{"formula": "Ti3AlO", "sg": "Cmcm", "xc": "isotropic Eliashberg theory in r²SCAN", "superconducting temperature by isotropic Eliashberg theory [K]": 0.4}
{"formula": "O5Ti2Y", "sg": "Pmn2_1", "xc": "r²SCAN+DMFT at 600 K with no U on the anions", "photon energy at which an insulator's absorption reaches 5 per μm by DMFT [eV]": 5.2, "solar absorptance of a 200 nm film by DMFT [%]": 31.9, "absorption coefficient at 633 nm by DMFT [per μm]": 3.7, "reflectance at 633 nm by DMFT [%]": 12, "gap of the paramagnet in DMFT's optics [eV]": 1.2}
{"formula": "AlB2-type MgB2", "sg": "P6/mmm", "xc": "r²SCAN+rVV10", "volume [Å³/atom]": 9.5, "measured": "volume = 9.68 Å³/atom (diffraction)"}
{"formula": "Ba2KO", "sg": "Cmme", "xc": "r2SCAN", "phonon-limited resistivity at 300 K along the best direction [μΩ cm]": 20.69}
{"formula": "MoN2Na", "sg": "Pbca", "xc": "r2SCAN", "density [g/cm³]": 4.10, "energy above competing phases [meV/atom]": 68, "cohesive energy [eV/atom]": 4.54, "states at Fermi level [per eV per atom]": 0.40}
{"formula": "Ba3Ir2O9", "sg": "R-3c", "xc": "r2SCAN", "density [g/cm³]": 7.65, "energy above competing phases [meV/atom]": -27, "cohesive energy [eV/atom]": 5.19}
{"formula": "Ga11NO15", "sg": "P1", "xc": "at 0 K, r²SCAN", "largest clamped Pockels coefficient r [pm/V]": 0.66, "largest clamped n³r over the permittivity along the field [pm/V]": 0.43, "clamped n³r in the best direction [pm/V]": 5.2}
{"formula": "Gd2O2Te", "sg": "I4/mmm", "xc": "derived from displacements and Berry phases for the dielectric response (r²SCAN)", "lowest polar vibration [cm⁻¹]": 66}
{"formula": "AlCa3Ga3", "sg": "Imm2", "case": "spin-orbit: if heavy", "xc": "phonons alone in r²SCAN, at 300 K", "phonon-limited resistivity at 300 K in r2SCAN, with any correction for spin-orbit coupling [μΩ cm]": 55.09, "mean free path of electrons at 300 K in r2SCAN, with any correction for spin-orbit coupling [nm]": 3.7}
{"formula": "AgAl2CuS4", "sg": "I-4", "case": "temperature: 300", "xc": "r²SCAN+rVV10", "lattice thermal conductivity in its best direction at 300 K by the Boltzmann equation in r2SCAN [W/(m K)]": 2.17, "mean lattice thermal conductivity with one isotope of each element at 300 K by the Boltzmann equation in r2SCAN [W/(m K)]": 2.09, "share of the heat-carrying phonons' scattering that is by four-phonon collisions at 300 K by the Boltzmann equation in r2SCAN [%]": 21.3, "free path beyond which half of the heat is carried at 300 K by the Boltzmann equation in r2SCAN [nm]": 51.5, "lattice thermal conductivity along a at 300 K by the Boltzmann equation in r2SCAN [W/(m K)]": 2.17, "lattice thermal conductivity along b at 300 K by the Boltzmann equation in r2SCAN [W/(m K)]": 2.17}
{"formula": "Al2CHf4N", "sg": "P-3m1", "xc": "r2SCAN", "mean ε2 of the transitions between bands from 800 to 2500 nm": 22.5, "mean absorption of a small sphere in water from 700 to 1350 nm [μm² per μm³]": 6.5, "mean absorption of a small sphere in water from 400 to 700 nm [μm² per μm³]": 13.7}
{"formula": "monoclinic HfO2", "sg": "P21/c", "xc": "PBEsol, harmonic", "lowest optical phonon at Γ (negative if imaginary) by PBEsol [cm⁻¹]": 116, "highest phonon at Γ without the LO shift by PBEsol [cm⁻¹]": 756, "lowest phonon among the waves that double the cell (negative if imaginary) by PBEsol [cm⁻¹]": 78, "most imaginary phonon (negative, or 0 if there is none) by PBEsol [cm⁻¹]": 0, "top of the phonon spectrum by PBEsol [cm⁻¹]": 790, "mean phonon frequency by PBEsol [cm⁻¹]": 363, "measured": "highest zone-centre phonon = 773 cm⁻¹ (Raman scattering)"}
{"formula": "BGa3O6", "sg": "Pnma", "case": "temperature: 300, mass of: Ga, mass: 52.0", "xc": "Boltzmann equation in r²SCAN, with Ga's mass set to 52", "mean lattice thermal conductivity at 300 K by the Boltzmann equation in r2SCAN, with one element's mass changed [W/(m K)]": 5.51, "lattice thermal conductivity in its best direction at 300 K by the Boltzmann equation in r2SCAN, with one element's mass changed [W/(m K)]": 6.32, "lattice thermal conductivity in its worst direction at 300 K by the Boltzmann equation in r2SCAN, with one element's mass changed [W/(m K)]": 4.78, "ratio of the best direction's lattice thermal conductivity to the worst's at 300 K by the Boltzmann equation in r2SCAN, with one element's mass changed": 1.32, "mean lattice thermal conductivity with one isotope of each element at 300 K by the Boltzmann equation in r2SCAN, with one element's mass changed [W/(m K)]": 5.60, "mean width of the phonons, as a share of their frequency, at 300 K by the Boltzmann equation in r2SCAN, with one element's mass changed [%]": 1.93}
{"formula": "Hf3O", "sg": "R-3c", "case": "(11-26) surface plane", "xc": "PBEsol", "surface energy [J/m2]": 2.25}
{"formula": "Nb2O6RbSr", "sg": "P4/mmm", "xc": "G₀W₀@r²SCAN", "narrowing of the bands at the Fermi level by G0W0 from r2SCAN [%]": 8, "occupied bandwidth by G0W0 from r2SCAN [eV]": 0.69, "quasiparticle weight Z at the Fermi level by G0W0 from r2SCAN": 0.629}
{"formula": "Hg2WO4", "sg": "C2/c", "xc": "r²SCAN+U+rVV10", "lattice thermal conductivity along a at 300 K by the Boltzmann equation in r2SCAN+U [W/(m K)]": 2.22, "lattice thermal conductivity along b at 300 K by the Boltzmann equation in r2SCAN+U [W/(m K)]": 0.99, "lattice thermal conductivity along c at 300 K by the Boltzmann equation in r2SCAN+U [W/(m K)]": 2.58, "share of the heat-carrying phonons' scattering that is by four-phonon collisions at 300 K by the Boltzmann equation in r2SCAN+U [%]": 19.9, "free path beyond which half of the heat is carried at 300 K by the Boltzmann equation in r2SCAN+U [nm]": 19.9, "mean lattice thermal conductivity with one isotope of each element at 300 K by the Boltzmann equation in r2SCAN+U [W/(m K)]": 2.24}